{"compound": "KRbI2BrCl", "space_group": "P1", "method": "PET-MAD-S 1.6 (machine-learned potential)", "mean atomic volume [Å3/atom]": 41.4}
{"compound": "BaMg₃Te₄", "space_group": "Pm3̄m", "method": "WC", "mean atomic volume [Å3/atom]": 31.6}
{"compound": "sodium cyanide", "space_group": "Pnma", "method": "PBEsol", "mean atomic volume [Å3/atom]": 26.4}
{"compound": "Pb₅Se₄Te", "space_group": "R3̄m", "method": "r2SCAN", "mean atomic volume [Å3/atom]": 30.5}
{"compound": "Ag₂CdSnS₂Se₂", "space_group": "Fmm2", "method": "PBEsol", "mean atomic volume [Å3/atom]": 25.4}
{"compound": "silicon carbide", "space_group": "Imm2", "system": "under an applied pressure of 15 GPa", "method": "PET-MAD-S 1.6 (machine-learned potential)", "mean atomic volume [Å3/atom]": 10.1, "measured": "SiC (R3m) at ambient pressure: volume = 10.33 Å³/atom (diffraction)"}
{"compound": "Sr₂ZnCd₃Pb₂Si₂", "space_group": "C2", "method": "HISS", "mean atomic volume [Å3/atom]": 25.4}
{"compound": "zircon-type hafnium silicate", "method": "LDA", "mean atomic volume [Å3/atom]": 10.4, "measured": "volume = 10.73 Å³/atom (diffraction)"}
{"compound": "CoPtBr₆", "space_group": "R3̄", "method": "HSE06", "mean atomic volume [Å3/atom]": 25.7}
{"compound": "Ti₂Zr₄B₃C", "space_group": "C2", "method": "PET-OMAD-S (machine-learned potential)", "mean atomic volume [Å3/atom]": 15.1}
{"compound": "Ag₂CdGeSeTe₃", "space_group": "Cm", "system": "ε_[100] = -1%, uniaxial", "method": "vdW-DF-C09", "mean atomic volume [Å3/atom]": 30.5}
{"compound": "Ru₄C₂SSe", "space_group": "P6̄m2", "method": "PBEsol", "mean atomic volume [Å3/atom]": 12.6}